When Ga2BP3 (space group Cmc21) (-1.5% uniaxial strain along [010]) is calculated with PET-OMAD-S (machine-learned potential), the strain energy per atom is 1.918 meV/atom and the applied uniaxial stress (σ > 0 for tension) is -2.482 GPa. When Sn2S2SeTe (space group P1, triclinic) is calculated with rVV10, the average DOS within approximately ±0.4 eV of the Fermi level is 0.275 states/eV per atom and the ω_max(Γ) of the simulation cell is 266.7 cm-1. We ran HSE06 hybrid DFT on NaPtPS4 (space group I4/mcm, tetragonal) and found that its Debye temperature from elastic wave velocities is 208.1 K. When NbRuN2 (space group Pmc21) is calculated with SevenNet-0 (machine-learned potential), the incompressibility is 89 GPa. We ran DFT (PBEsol) on Pt7Ni (space group Fm-3m) and found that its incompressibility is 278 GPa. We ran SevenNet-0 (machine-learned potential) on YHfNbO6 (space group P-31c, trigonal) (remark: without LO-TO splitting) and found that its highest optical phonon frequency at Γ is 676 cm-1. We ran HSE06 hybrid DFT on KTaO3 (space group Pm-3m, cubic) (remark: without LO-TO splitting) and found that its highest optical phonon frequency at Γ is 529 cm-1. In experiments on it, the highest zone-centre phonon is 546 cm⁻¹ (single crystal, 300 K, hyper-Raman scattering). We ran r2SCAN meta-GGA on LaAgGa6 (space group P4/mmm, tetragonal) and found that its intrinsic resistivity at 300 K is 21.9 μΩ cm. We ran RS-DDH on SnO2 (space group C2/m, monoclinic) and found that its calculated VBM–CBM gap is 3.74 eV. In the lab, SnO2 (P42/mnm) shows a band gap of 3.6 eV (n-type). We ran DFT (PBEsol) on Ag2GaInS4 (space group I-4, tetragonal) and found that its cell volume per atom is 22.4 Å^3/atom. We ran HSE03 on CaCu4In (space group F-43m, cubic) (remark: without LO-TO splitting) and found that its highest optical phonon frequency at Γ is 232 cm-1. We ran r2SCAN meta-GGA on MgCd3SeTe3 (space group C2) (on the lattice of MgMn3SeTe3) (remark: doubtful) and found that its ω_max(Γ) of the simulation cell is 301.9 cm-1. We ran BEEF-vdW on ordered Rb0.5Li0.5Br (space group P4/nmm, tetragonal) and found that its formation energy per atom is -1.84 eV per atom. When Sc2Ni2Si (space group Immm, orthorhombic) ((001)-plane biaxial strain: -2.25%, cell clamped out of plane) is calculated with r2SCAN meta-GGA (remark: without LO-TO splitting), the highest optical phonon frequency at Γ is 431 cm-1. We ran DFT (PBEsol) on Ti7In (space group Fm-3m, cubic) (remark: doubtful: the average over energy may be far from the value at the Fermi level itself, and can even change the other way) and found that its average DOS within approximately ±0.2 eV of the Fermi level is 1.447 states/eV per atom. When ilmenite-type NaNbO3 (biaxially strained by -2% in the (0001) plane) is calculated with SevenNet-l3i5 (machine-learned potential), the strain energy per atom is 8.628 meV/atom and the mean in-plane stress (negative in compression) is -5.184 GPa.